First-principles data

## Gd5Sb3 (space group No. 193), gadolinium-155 Mössbauer spectra
r²SCAN+rVV10 results
mean isomer shift against a source in SmPd3: 0.48 mm/s

## BaNb7O9 (space group No. 123)
r2SCAN results
reflectance (450 nm): 39 %
reflectance (550 nm): 47 %
reflectance (633 nm): 45 %
reflectance (650 nm): 46 %

## YHfRu2 (space group No. 123)
r2SCAN results
resistivity times mean free path along worst axis: 11.8 ×10⁻¹⁶ Ω m²

## MgPtIn4 (space group No. 63)
r2SCAN results
calculated band gap with spin-orbit coupling: 0.00 eV

## C14H18Cl2N2PdS2 (space group No. 14)
r²SCAN+rVV10 results
electrons per atom (filled shells, N 2p): 3.9
band centre from the valence band top (filled shells, N 2p): -7.05 eV
electrons per atom (filled shells, H 1s): 0.6
band centre from the valence band top (filled shells, H 1s): -6.43 eV
electrons per atom (filled shells, Pd 4d): 8.8
band centre from the valence band top (filled shells, Pd 4d): -2.09 eV

## RbClF4 (space group No. 140)
r²SCAN shifted to the HSE06 gap results
refractive index at 589 nm (across c): 1.55
refractive index at 589 nm (along c): 1.73

## Ba5Au2O2 (space group No. 12)
r²SCAN+rVV10 results
plasma frequency: 1.92 eV
rms Fermi velocity: 3.08 ×10⁵ m/s
resistivity times mean free path: 43.1 ×10⁻¹⁶ Ω m²
lowest plasma frequency: 1.84 eV
highest plasma frequency: 2.04 eV
resistivity times mean free path along best axis: 39.7 ×10⁻¹⁶ Ω m²

## Sr(SH)Br (space group No. 186)
r²SCAN+rVV10 results
calculated band gap: 4.23 eV

## TiAu2Zn3 (space group No. 12)
r2SCAN results
net magnetic moment: 0.00 μB per atom

## PdPtCu (space group No. 107)
r2SCAN results
volume: 13.9 Å³ per atom

## KEu2TaO6 (space group No. 12)
r2SCAN results
nearest neighbours (Ta–O): 1.84 Å
nearest neighbours (Eu–O): 2.28 Å
nearest neighbours (K–O): 2.58 Å

## Hf2Pt2InBi (space group No. 122)
r2SCAN results
field gradient Vzz (Hf): -8.52 ×10²¹ V/m²
field gradient's asymmetry (Hf): 0.96
quadrupole coupling size (Hf): 694 MHz
highest NQR line (Hf): 134 MHz
field gradient Vzz (In): -1.15 ×10²¹ V/m²
field gradient's asymmetry (In): 0.00

## TiNiGa (space group No. 187)
r2SCAN results
permittivity at 633 nm (ε1): 6.0
permittivity at 633 nm (ε2): 22

## Tl2BeI4 (space group No. 4)
r²SCAN+rVV10 results
formation energy: -0.70 eV per atom

## Mo3Ni2N (space group P4132)
r2SCAN results
bulk modulus: 295 GPa
measured: bulk modulus = 330 GPa (powder, X-ray diffraction in a diamond anvil cell)

## Cu2Fe3Ti(PO4)6 (space group No. 1)
r²SCAN+U results
plasma frequency: 0.39 eV
rms Fermi velocity: 0.88 ×10⁵ m/s
resistivity times mean free path: 302 ×10⁻¹⁶ Ω m²
lowest plasma frequency: 0.28 eV
highest plasma frequency: 0.49 eV
resistivity times mean free path along best axis: 206 ×10⁻¹⁶ Ω m²

## MgRhGa4 (space group No. 51)
r2SCAN results
mean Bader charge (Mg): 1.57 e
mean Bader charge (Rh): -1.30 e
mean Bader charge (Ga): -0.07 e

## V3O5F (space group P21)
r²SCAN+U results
bulk modulus: 196 GPa

## Co2Ni3Cu (space group No. 164)
r2SCAN results
mean Bader charge (Co): 0.11 e
mean Bader charge (Ni): -0.07 e
mean Bader charge (Cu): -0.02 e

## Nb5W3 (space group No. 123)
r2SCAN results
permittivity at 633 nm (ε1): -2.2
permittivity at 633 nm (ε2): 25

## Ca2Pd2In3 (space group No. 12)
r2SCAN results
states at the Fermi level per eV per atom of its element (Ca 3d): 0.28
states at the Fermi level per eV per atom of its element (Pd 4d): 0.15
states at the Fermi level per eV per atom of its element (In 5s): 0.043
states at the Fermi level per eV per atom of its element (In 5p): 0.45

## Y4BiAsTe2 (space group P2/m)
r²SCAN+rVV10 results
field gradient Vzz (Bi): 2.92 ×10²¹ V/m²
field gradient's asymmetry (Bi): 0.06
quadrupole coupling size (Bi): 29.7 MHz
highest NQR line (Bi): 4.96 MHz
field gradient Vzz (As): -1.04 ×10²¹ V/m²
field gradient's asymmetry (As): 0.83

## Ta3C2P (space group No. 194)
r2SCAN results
states at the Fermi level: 0.35 per eV per atom

## sodium monogermanide (space group No. 15)
HSE06 results
calculated least direct gap: 1.26 eV
calculated band gap with spin-orbit coupling: 1.14 eV

## Cu (space group P6/mmm)
r2SCAN results
interband ε2 (0.5 eV): 20
interband ε2 (0.75 eV): 44
interband ε2 (1 eV): 18
interband ε2 (1.25 eV): 7.6
interband ε2 (1.5 eV): 5.3
interband ε2 (2 eV): 13

## CuCrHfS4 (space group P2/m)
r2SCAN results
mean Bader basin volume (Cu): 13.0 Å³
mean Bader basin volume (Cr): 9.7 Å³
mean Bader basin volume (Hf): 11.9 Å³
mean Bader basin volume (S): 24.2 Å³

## PdGa2I6Br2 (space group No. 12)
r²SCAN+rVV10 results
quadrupole coupling size (Br): 328 MHz
highest NQR line (Br): 164 MHz

## TmAgGe (space group No. 189)
r2SCAN results
absorption of a small sphere in water (400 to 700 nm): 11 μm²/μm³
absorption of a small sphere in water (700 to 1350 nm): 3.6 μm²/μm³

## C14H34B18CoOS4 (space group No. 1)
r²SCAN+rVV10 results
mean electron effective mass: 5.40 electron masses

## Ca2IBr3 (space group P-3m1)
r²SCAN+rVV10 results
distance to the next valence band: 0.12 eV

## Li2AgSiF8 (space group No. 65)
r2SCAN results
volume: 10.9 Å³ per atom

## Na3Cm2(BO3)3 (space group No. 38)
r²SCAN shifted to the HSE06 gap results
onset of direct absorption at 1 per μm: 5.46 eV
calculated onset above band gap: 0.64 eV
onset of direct absorption at 10 per μm: 6.39 eV
direct absorption at 589 nm: 0.00 per μm
efficiency of an ideal solar cell 0.5 μm thick by direct absorption: 0.0 %